Crystal & Space group & Theory & Result & measured \\
\hline
chalcopyrite zinc germanium arsenide & - & r2SCAN+D3 & lattice parameter a 5.643 angstrom; c-axis lattice parameter 11.138 angstrom & a = 5.672, c = 11.153 Å (chalcopyrite, 298 K) \\
ferroelectric lithium tantalate & - & GGA-PBE & lattice parameter a 5.192 angstrom; c-axis lattice parameter 13.922 angstrom & a = 5.153, c = 13.78 Å (rhombohedral perovskite) \\
CuGeLa$_{3}$Se$_{7}$ & P6$_{3}$ & rVV10 & lattice parameter a 10.853 angstrom; c-axis lattice parameter 6.263 angstrom & a = 10.62 Å (hexagonal) \\
CZTSe & I$\bar{4}$2m & revPBE+D3 & lattice parameter a 5.645 angstrom; c-axis lattice parameter 11.315 angstrom & a = 5.692 Å (polycrystal, powder X-ray diffraction) \\
Cu$_{6}$La$_{4}$MnS$_{10}$ & P$\bar{1}$ & revPBE & lattice parameter a 6.695 angstrom; lattice constant b 7.363 angstrom; c-axis lattice parameter 8.918 angstrom; unit-cell parameter α 83.45 °; β angle 74.37 °; angle between the a and b axes 89.63 ° & - \\
Gd$_{5}$Si$_{3}$ & P6$_{3}$/mcm & GGA-PBE & lattice parameter a 8.589 angstrom; c-axis lattice parameter 6.403 angstrom & a = 8.51, c = 6.39 Å (Mn5Si3 type) \\
Mn3O4 & I41/amd & vdW-DF-cx & lattice parameter a 5.711 angstrom; c-axis lattice parameter 9.347 angstrom & a = 5.762, c = 9.439 Å (tetragonal) \\
S$_{3}$SnTl$_{2}$ & C2/m & r²SCAN & lattice parameter a 23.488 angstrom; lattice constant b 3.871 angstrom; c-axis lattice parameter 7.457 angstrom; β angle 91.12 ° & - \\
fangite (AsS$_{4}$Tl$_{3}$) & - & r2SCAN0 & lattice parameter a 9.048 angstrom; lattice constant b 11.020 angstrom; c-axis lattice parameter 9.218 angstrom & a = 8.894, b = 10.855, c = 9.079 Å (diffraction, on the paper's own axes) \\
NaCl-type cesium fluoride & - & LAK & lattice parameter a 6.005 angstrom & a = 6.03 Å (rock-salt) \\
B$_{12}$Ga$_{3}$IK$_{3}$S$_{12}$Sm & P6$_{3}$22 & r2SCAN+D3 & lattice parameter a 12.813 angstrom; c-axis lattice parameter 9.278 angstrom & a = 12.921, c = 9.318 Å (293 K, diffraction) \\
tungsten tetraboride & P6$_{3}$/mmc & BLYP & lattice parameter a 2.992 angstrom; c-axis lattice parameter 11.036 angstrom & - \\
α-zirconium & P6$_{3}$/mmc & OFR2 & lattice parameter a 3.238 angstrom; c-axis lattice parameter 5.144 angstrom & a = 3.23 Å (hexagonal) \\
Ba$_{2}$GaSe$_{4}$ & P2$_{1}$/c & HSE06+D3 & lattice parameter a 13.040 angstrom; lattice constant b 6.343 angstrom; c-axis lattice parameter 20.341 angstrom; β angle 104.55 ° & a = 13.239, b = 6.431, c = 20.643 Å (single crystal, single-crystal X-ray diffraction, on the paper's own axes) \\
Nb4AlC3 & P63/mmc & revPBE & lattice parameter a 3.157 angstrom; c-axis lattice parameter 24.402 angstrom & a = 3.12, c = 24.12 Å (MAX phase) \\
rock-salt yttrium antimonide & Fm$\bar{3}$m & PBE0 & lattice parameter a 6.194 angstrom & a = 6.165 Å (NaCl type) \\